Formula; Space group; Method; Volume [Å³ per atom]; measured
Zr3Ir; Pm-3n; DFT (r2SCAN); 19.7; Zr3Ir (I-42m): volume = 20.59 Å³/atom (diffraction)